Task: estimate the WC result for the (1 1 0) face of cubic SrCaSn in F-43m (t$_{film}$ = 10.9 Å).
Answer: E$_{vac}$ − E$_{VBM}$ 3.2 eV

Task: estimate the DFT (LDA) result for the (1 0 1) face of tetragonal silver aluminium selenide (AgAlSe$_{2}$) in P4$_{2}$/m (t$_{film}$ = 17.2 Å).
Answer: E$_{vac}$ − E$_{VBM}$ 6.1 eV

Task: estimate the MS-B86bl result for the (0 0 1) face of cubic zirconium disulfide (ZrS$_{2}$) in Fd-3m (t$_{film}$ = 5.1 Å).
Answer: E$_{vac}$ − E$_{VBM}$ 6.0 eV
Experimentally, ZrS2 (P-3m1) has an ionisation energy of 6.9 eV (single crystal, (001) face, photoemission threshold).

Q: What does DFT (PBEsol) give for the (1 1 0) face of cubic double perovskite barium holmium tantalate (t$_{film}$ = 5.9 Å)?
A: The E$_{vac}$ − E$_{VBM}$ is 4.4 eV.

Q: What does hybrid DFT (HSE06) give for the (010) surface of CdSnAsSb in Cc (9.0 Å film)?
A: The E$_{vac}$ − E$_{VBM}$ is 5.1 eV.

Q: What does PBEsol+D3(BJ) give for the (11-20) surface of LiBaP in P63/mmc (11.2 Å film)?
A: The E$_{vac}$ − E$_{VBM}$ is 3.1 eV.

Q: What does DFT (LDA) give for the (1 0 0) face of monoclinic MgPb$_{4}$Se$_{5}$ in C2/m (t$_{film}$ = 6.1 Å)?
A: The E$_{vac}$ − E$_{VBM}$ is 4.8 eV.

Q: What does DFT (LDA) give for a sheet of SnGeSSe in P21/m (2 layers)?
A: The E$_{vac}$ − E$_{VBM}$ is 5.1 eV.

Q: What does DFT (r2SCAN) give for the (1 0 0) face of tetragonal In$_{4}$GaNAs$_{4}$ in I-4 (t$_{film}$ = 9.1 Å)?
A: The E$_{vac}$ − E$_{VBM}$ is 5.1 eV.

Q: What does WC give for a neutral Pb-on-Br antisite (Pb$_\text{Br}$) (next to 3 Pb) in a sheet of CaPb$_{2}$Br$_{6}$ (periodic cell with 27 atoms) (remark: doubtful)?
A: The E$_{vac}$ − E$_{VBM}$ is 5.1 eV.

Q: What does hybrid DFT (HSE06) give for the (11-20) face of trigonal SrBeSbH in P3m1 (t$_{film}$ = 16.8 Å)?
A: The E$_{vac}$ − E$_{VBM}$ is 4.5 eV.

Task: estimate the PBEsol+D3(BJ) result for the (11-20) face of trigonal ordered Cd$_{0.75}$Zn$_{0.25}$S$_{0.5}$Te$_{0.5}$ in P3m1 (t$_{film}$ = 10.7 Å).
Answer: E$_{vac}$ − E$_{VBM}$ 5.5 eV

Q: What does HISS give for the (1 1 0) face of monoclinic KTiPSe$_{5}$ in C2/m (t$_{film}$ = 13.5 Å)?
A: The E$_{vac}$ − E$_{VBM}$ is 6.5 eV.

Q: What does DFT (r2SCAN) give for a (100) film of Rb$_{2}$NbO$_{3}$F (roughly 10 Å in thickness, outermost Rb sites occupied by Cs)?
A: The E$_{vac}$ − E$_{VBM}$ is 3.5 eV.

Task: estimate the HSEsol result for a (110) film of FrTlCl$_{3}$ (roughly 8 Å in thickness, outermost Cl sites occupied by I).
Answer: E$_{vac}$ − E$_{VBM}$ 6.0 eV

Q: What does DFT (r2SCAN) give for an As-on-S substitution (As$_\text{S}$) (site 3 of 3) in a sheet of indium(III) sulfide (In$_{2}$S$_{3}$) (substituted fraction x = 1/12) (remark: doubtful)?
A: The E$_{vac}$ − E$_{VBM}$ is 6.3 eV.

Task: estimate the hybrid DFT (HSE06) result for the (0 0 1) face of monoclinic Pb$_{2}$SO$_{4}$F$_{2}$ in C2/c (t$_{film}$ = 16.4 Å).
Answer: E$_{vac}$ − E$_{VBM}$ 6.6 eV

Q: What does MS-B86bl give for the (11-20) face of rhombohedral CdGaAsS in R3m (t$_{film}$ = 8.1 Å)?
A: The E$_{vac}$ − E$_{VBM}$ is 5.5 eV.

Q: What does DFT (PBEsol) give for the (0 0 1) face of monoclinic Na$_{2}$HgF$_{4}$ in C2/m (t$_{film}$ = 15.3 Å)?
A: The E$_{vac}$ − E$_{VBM}$ is 6.5 eV.

Task: estimate the HSE06+D3 result for a sheet of AgGaP2S6 in C2 (2 layers).
Answer: E$_{vac}$ − E$_{VBM}$ 6.5 eV

Task: estimate the rVV10 result for the (1 1 0) face of tetragonal KAuC$_{2}$ in P4/mmm (t$_{film}$ = 14.9 Å).
Answer: E$_{vac}$ − E$_{VBM}$ 5.0 eV

Task: estimate the DFT (LDA) result for the (0 1 0) face of monoclinic ordered Bi$_{2}$Se$_{0.5}$Te$_{2.5}$ in C2/m (t$_{film}$ = 4.3 Å).
Answer: E$_{vac}$ − E$_{VBM}$ 5.0 eV

Task: estimate the DFT (PBEsol) result for the (11-20) face of rhombohedral CdAl$_{4}$As$_{4}$Se in R3m (t$_{film}$ = 6.1 Å).
Answer: E$_{vac}$ − E$_{VBM}$ 5.4 eV

Q: What does HSE06+D3 give for a sheet of HRhS2 in Pmn21 (3 layers) (remark: doubtful: the k-points may have missed a band edge, or a crossing of bands)?
A: The E$_{vac}$ − E$_{VBM}$ is 6.1 eV.

Task: estimate the DFT (r2SCAN) result for Al incorporated on the Ga sublattice (next to 1 Ga, 1 S and 2 Te) in a sheet of Ga₃TeSeS (16.7% Al) (remark: doubtful).
Answer: E$_{vac}$ − E$_{VBM}$ 5.5 eV

Task: estimate the SOGGA result for a Ge-on-As substitution (Ge$_\text{As}$) in a sheet of AsP (6.25% Ge-doped).
Answer: E$_{vac}$ − E$_{VBM}$ 5.3 eV

Q: What does DFT (r2SCAN) give for the (010) surface of LiC2HO2 in P-1 (4.7 Å film)?
A: The E$_{vac}$ − E$_{VBM}$ is 6.5 eV.

Q: What does r²SCAN+D3(BJ) give for a sheet of monoclinic TiSnPt$_{2}$Se$_{8}$ in Cm (3L) (remark: doubtful: the reference from which the result counts may be unsound)?
A: The E$_{vac}$ − E$_{VBM}$ is 5.5 eV.

Q: What does N12 give for the (1 0 0) face of monoclinic ordered Rb$_{0.2}$Na$_{0.8}$I in C2/m (t$_{film}$ = 13.4 Å)?
A: The E$_{vac}$ − E$_{VBM}$ is 5.6 eV.

Task: estimate the DFT (r2SCAN) result for the (1 0 0) face of tetragonal SrNi$_{2}$P$_{2}$ in I4/mmm (t$_{film}$ = 3.9 Å).
Answer: E$_{vac}$ − E$_{VBM}$ 4.7 eV

Q: What does r²SCAN+D3(BJ) give for the (0 1 0) face of monoclinic ZnGePAs in Cc (t$_{film}$ = 3.9 Å)?
A: The E$_{vac}$ − E$_{VBM}$ is 5.7 eV.

Q: What does DFT (r2SCAN) give for the (1 1 0) face of half-Heusler NbCoGe (t$_{film}$ = 10.0 Å)?
A: The E$_{vac}$ − E$_{VBM}$ is 4.3 eV.